Simulation summary

LuH₂Cl in R-3m by r2SCAN+D3(BJ) (remark: doubtful) => lowest zone-centre optic mode frequency (negative when imaginary) 53.47 cm⁻¹
Ca₄Zn in I4/mmm, on the lattice of Sr4Zn by DFT-HSE06 => N(E) within ~0.2 eV of E_F 0.911 states/eV per atom
Ge₂Sc₂Se₅ in R3m by DFT-HSE06 => calculated electronic band gap 0.00 eV
Ag₂HfP₂ in P-3m1 by PET-MAD-S 1.6 (machine-learned potential) => ΔE_f -0.47 eV/atom
Cr3Si in Fm-3m, -1.6% uniaxial strain along [001] by DFT-r2SCAN (remark: doubtful) => V/N 12.0 Å³ per atom; vs experiment: unstrained Cr3Si (Pm-3n): volume = 11.81 Å³/atom (diffraction)
Mo₂Cu in I4/mmm by DFT-PBEsol => N(E) within ~0.2 eV of E_F 1.071 states/eV per atom, average v_F 2.636 10⁵ m/s, Hill shear modulus 71.09 GPa, Young's modulus (Voigt–Reuss–Hill average) 193.3 GPa, C11 319.7 GPa, C12 213.6 GPa
Y₃ScS₆ in Cm by r2SCAN+D3(BJ) => directionally averaged hole effective mass (harmonic mean) 1.098 m0, maximum phonon frequency at Γ (simulation cell) 330.5 cm⁻¹, enthalpy of mixing ΔH_mix from the P-3m1 end members Sc₂S₃ and Y₂S₃ 14.01 meV per atom
Mg3HgZn4Te8 in P3m1 by DFT-r2SCAN => ΔE_f -0.68 eV/atom
VCo₂Zn in P4/mmm by DFT-PBEsol (remark: doubtful: the cell is unstable against strain in DFT) => C11 234.1 GPa, C12 258.6 GPa, C13 160.1 GPa, C33 283.3 GPa, C44 88.76 GPa
HgZn₃SeTe₃ in R3m, at 2 GPa by DFT-r2SCAN => unit-cell parameter a 4.263 angstrom, c-axis lattice parameter 42.14 angstrom, mass density 6.449 g/cc, average nearest-neighbour interatomic distance 2.574 angstrom, min. Zn–1NN distance 2.429 angstrom, distance from Zn to its farthest first-shell neighbor 2.616 angstrom
half-Heusler TiIrAs in F-43m by DFT-r2SCAN => conduction-band effective mass 0.24 m0
scheelite CaWO₄ by PET-OMAD-S (machine-learned potential) => Tr(κ_L)/3 at room temperature 2.088 W m⁻¹ K⁻¹, basal-plane (⊥ c) lattice thermal conductivity at room temperature 2.231 W m⁻¹ K⁻¹, c-axis lattice thermal conductivity at room temperature 1.802 W m⁻¹ K⁻¹, mean κ_lat of the monoisotopic crystal at room temperature 2.093 W m⁻¹ K⁻¹; vs experiment: thermal conductivity = 4.6 W/(m K) (single crystal)
HgZn₄STe₄ in R3m, +1% uniaxial strain along [1-100] by PET-MAD-S 1.6 (machine-learned potential) => lowest zone-centre optic mode frequency (negative when imaginary) 21.84 cm⁻¹
MgAu₂GeS₄ in I-4 by DFT-r2SCAN (remark: doubtful) => mean electronic dielectric constant ε_∞ 8.159, n_avg (long-wavelength limit, mean over directions) 2.857
CsH2As in C2 by DFT-PBEsol => calculated minimum direct band gap 1.543 eV
SbGaF₆ in R-3, on the lattice of SbAlF6 by DFT-HSE06 => calculated minimum direct band gap 5.402 eV
HfSi2C3 in P3m1 by optB88-vdW => ΔE_f -0.18 eV/atom
B₂AsSb in R3m by vdW-DF2 => calculated electronic band gap 1.08 eV
Ti₄Zn in I4/mmm, +2.4% biaxial strain in the (100) plane, other dimensions held by vdW-DF3-opt2 => N(E) within ~0.2 eV of E_F 1.385 states/eV per atom
InGeTe₃ in P-31m by r2SCAN+D3(BJ) => V/N 32.1 Å³ per atom
Na2LiRhH6 in Fm-3m by DFT-PBEsol => compression modulus 42 GPa
CsRb₂Br₃ in P-3m1 by DFT-HSE06 => V/N 44.7 Å³ per atom
TaAl₅ in Cm by DFT-r2SCAN => room-temperature resistivity 12.1 μΩ-cm
YAuCuSi₂ in I-4m2 by DFT (LDA) => calculated electronic band gap 0.00 eV
ordered Ta₃Se₀.₅S₀.₅ in Pm-3 by SevenNet-l3i5 (machine-learned potential) => ΔE_f -0.02 eV/atom
SnCSi in P3m1 by DFT-r2SCAN (remark: without LO-TO splitting) => maximum zone-center phonon frequency (no LO-TO splitting) 660 cm⁻¹
ordered In₀.₅Ga₀.₅N in R-3m, +1.6% biaxial strain in the (10-10) plane by DFT-HSE06 => calculated electronic band gap 1.63 eV; vs experiment: In0.5Ga0.5N (alloy, wurtzite, P63mc): band gap = 1.75 eV (film, 295 K, optical absorption)
BaPbGe₂O₆ in Fm-3m by DFT-r2SCAN => V/N 11.7 Å³ per atom
NiAu₂In in P4/mmm, on the lattice of PdAu2In by r2SCAN+rVV10 => N(E) within ~0.2 eV of E_F 0.509 states/eV per atom, average v_F 5.830 10⁵ m/s, spin polarization P close to the Fermi level -8.56 %, largest on-site spin moment 0.268 μ_B
Hf₂P₂TeSe in Imm2 by DFT-r2SCAN => lowest zone-centre optic mode frequency (negative when imaginary) 99.21 cm⁻¹
Zn₄SnGe₃N₈ in P1 by DFT-PBEsol => V/N 11.8 Å³ per atom
MgAuCuGa in F-43m by DFT-HSE06 => N(E) within ~0.2 eV of E_F 0.176 states/eV per atom, average v_F 15.73 10⁵ m/s, Hill shear modulus 23.55 GPa, Young's modulus (Voigt–Reuss–Hill average) 65.31 GPa, C11 104.7 GPa, C12 91.47 GPa